First-principles data

Formula	Space group	System	Method	Cell volume per atom [A^3/atom]	observed
VBiSe4	P3m1, #156	-	PBE+D3(BJ)	23	-
ZrCo2Si2	I4/mmm, #139	-0.75% uniaxial deformation along [110]	SevenNet-0 (machine-learned potential)	14	-
RhPt	P4/mmm	-1.6% biaxial strain in the (110) plane	CHGNet 0.3.0 (machine-learned potential)	15	-
LiNO3	R3m, #160	-	MACE-MPA-0 (machine-learned potential)	12	-
Ta2CN	Pmmm, #47	Pmmm ordering	PET-OMAD-S (machine-learned potential)	11	-
CaCdBe6S8	P-42m	-	MACE-MPA-0 (machine-learned potential)	18	-
MoTi	Cmmm, #65	biaxially strained by +1% in the (001) plane	PBE	16	-
MoNbTaP3	P3m1, #156	-	PET-OMat-S (machine-learned potential)	16	-
Co2NiSi3	P4/mmm, #123	-	PET-OMat-S (machine-learned potential)	11	-
MoTaO4	P21/c, #14	-	PBEsol	11	-
Pt	Fm-3m	-	PBEsol	15	volume = 15.09 Å³/atom (diffraction)
tetragonal ZrOS	P4/nmm	-	LDA	13	ZrOS (P213): volume = 15.40 Å³/atom (diffraction)
Ru	-	at 10 gigapascals	GFN1-xTB (tight binding)	13	Ru (P63/mmc) at ambient pressure: volume = 13.55 Å³/atom (diffraction)
B33 NiTi	-	-	PET-MAD-S 1.6 (machine-learned potential)	14	NiTi (P21/m): volume = 13.64 Å³/atom (diffraction)
SnIn4Ag3	Pm, #6	+2% uniaxial deformation along [001]	MACE-MPA-0 (machine-learned potential)	24	-
NiPt2IrSi4	Pm, #6	-	PBEsol	14	-
rock-salt TiC	Fm-3m	-	SevenNet-0 (machine-learned potential)	10	volume = 10.13 Å³/atom (diffraction)
Ni5Fe2	R-3m, #166	biaxially strained by +0.75% in the (11-20) plane	MACE-MPA-0 (machine-learned potential)	11	-
ordered Mg0.5Cd0.5SnP2	I-4, #82	-	PBEsol	25	-
GeSi3C3Sn	P3m1, #156	+1% uniaxial deformation along [1-100]	PBE+D3(BJ)	14	-
trigonal Se	P3221, #154	-	PBE+D3(BJ)	24	volume = 26.10 Å³/atom (diffraction)
NaCl	-	-1% uniaxial deformation along [001]	PET-MAD-S 1.6 (machine-learned potential)	22	unstrained NaCl (Fm-3m): volume = 22.42 Å³/atom (295 K, diffraction)
ordered CdSe0.5Te0.5	P3m1, #156	-	PBE	33	-
In2CO	P4/mmm	-	MACE-MPA-0 (machine-learned potential)	14	-
ordered MgSe0.5Te0.5	R3m, #160	-	SCAN	30	-
ordered Hf2.5Zr0.5CN2	P-3m1, #164	-	PBEsol	12	-
Hf2AgSb3	P-4m2, #115	-	PBE	23	-
ordered Ga0.75Al0.25P	Amm2, #38	-	PET-OMAD-S (machine-learned potential)	20	-
HfP	Fm-3m, #225	-	PBE	18	-
Ge3ZrO8	Cmmm, #65	-	SevenNet-l3i5 (machine-learned potential)	10	-
CdTiO3	Imma	-	SevenNet-l3i5 (machine-learned potential)	11	CdTiO3 (Pna21): volume = 11.03 Å³/atom (diffraction)
Ni3Co3Fe2	P-4m2, #115	-	PBEsol	11	-